Within PBEsol+D3(BJ), ordered SnS1.5Se0.5 (P3m1, no. 156) is found to have a calculated band-gap energy of 0.55 eV.
Ti2CuAl3 (Cm) was studied in GGA-PBEsol, where its calculated band-gap energy equals 0.00 eV.
LiO4I (I41/a, no. 88) was studied in GW (G0W0@PBE), where its calculated band-gap energy equals 3.54 eV.
Within optB88-vdW, ReTcO6 (P4/mmm, no. 123) is found to have a calculated band-gap energy of 0.00 eV.
CsSr2AsCl2 (P-6m2) was studied in GGA-PBEsol, where its calculated band-gap energy equals 0.48 eV.
GeSi2 (Cm, no. 8) was studied in GGA-PBEsol, where its calculated band-gap energy equals 0.43 eV.
Within PBE+D2, InAlPAs (P3m1, no. 156) (-1.6% (0001) biaxial strain) is found to have a calculated band-gap energy of 0.58 eV.
ordered Ge0.5Si2.5N4 (Pm, no. 6) (ε_biax = -2.4% in the (001) plane, all other strains zero) was studied in SCAN, where its calculated band-gap energy equals 4.86 eV.
Within GLLB-SC, Cd6Se5Te (Cm, no. 8) (+1.5% (010) biaxial strain) is found to have a calculated band-gap energy of 0.83 eV.
MoSSe (P-6m2) (+2% biaxial strain in the (0001) plane) was studied in HSE06@PBE, where its calculated band-gap energy equals 0.82 eV. Experiment gives MoSSe (P3m1) a band gap of 1.96 eV (film, 1 layer, 13 K, scanning tunnelling spectroscopy).
Within GGA-PBE, In2GaAlO6 (P-6m2, no. 187) is found to have a calculated band-gap energy of 1.61 eV.
ordered Nb0.5Ta0.5 (Cmmm, no. 65) (lattice fixed to that of NbW) was studied in PW91, where its calculated band-gap energy equals 0.00 eV.
Within rVV10, ScB3N4 (Amm2, no. 38) (lattice fixed to that of AlB3N4) is found to have a calculated band-gap energy of 0.00 eV.
B2NAs (Pmm2, no. 25) was studied in GGA-PBE, where its calculated band-gap energy equals 0.58 eV.
A 2D sheet of TiSSe (-1.2% equibiaxial in-plane strain) was studied in GGA-PBE, where its calculated band-gap energy equals 0.00 eV.
Within HSE, CaCdF4 (P4/mmm, no. 123) (-1.6% (100) biaxial strain) is found to have a calculated band-gap energy of 6.24 eV.
Hg4S2SeTe (P1) (Cm order with 54% unlike pairs) was studied in GGA-PBE, where its calculated band-gap energy equals 0.00 eV.
Within GGA-PBEsol, Ti2TaNbN4 (R3m, no. 160) (-1.6% (0001) biaxial strain) is found to have a calculated band-gap energy of 0.00 eV.
Li2BiNbO6 (R-3, no. 148) was studied in HSE, where its calculated band-gap energy equals 2.81 eV.
Within GGA-PBEsol, Li2VFeS4 (C2/m, no. 12) is found to have a calculated band-gap energy of 0.00 eV.
Within r²SCAN, ordered Si2.5Ge0.5P4 (Pm, no. 6) (remark: doubtful: so small a gap may close between the k-points) is found to have a calculated band-gap energy of 0.05 eV.
ZrSiO4 (F-43m) was studied in AM05, where its calculated band-gap energy equals 5.18 eV. In the lab, ZrSiO4 (body-centred tetragonal, I41/amd) shows a band gap of 6.5 eV (approximate experimental value).
Within HSE06@PBE, Ca3NF3 (Pm-3m, no. 221) is found to have a calculated band-gap energy of 3.44 eV.
Within PBE0, CaTiO3 (P4mm) (on the lattice of PbTiO3) is found to have a calculated band-gap energy of 4.44 eV. Measurements on unstrained CaTiO3 (Pnma) find a band gap of 3.49 eV.
TiO2 (P6222, no. 180) was studied in GGA-PBEsol, where its calculated band-gap energy equals 3.25 eV. When TiO2 (anatase, I41/amd) is measured, the band gap is 3.2 eV (bulk value).
Within HSE, Ba2CaTi3O9 (P-3m1, no. 164) is found to have a calculated band-gap energy of 3.26 eV.
Ba3GeSe4 (Pm-3m, no. 221) was studied in PBE0, where its calculated band-gap energy equals 2.09 eV.
Mg2Cd3Sn3O8 (P4mm, no. 99) was studied in r2SCAN+D3(BJ), where its calculated band-gap energy equals 0.00 eV.
Within r²SCAN, ZrWTe8 (P422, no. 89) is found to have a calculated band-gap energy of 0.00 eV.
In4Al2P3As3 (Pmm2, no. 25) was studied in GGA-PBE, where its calculated band-gap energy equals 0.71 eV.
GeSi2O6 (C2) (-1% biaxial strain in the (001) plane) was studied in HSE06@PBE, where its calculated band-gap energy equals 6.52 eV.
Within r²SCAN, ordered Ge0.25Si0.75 (R3m, no. 160) (ε_biax = +4.5% in the (0001) plane, all other strains zero) is found to have a calculated band-gap energy of 0.49 eV.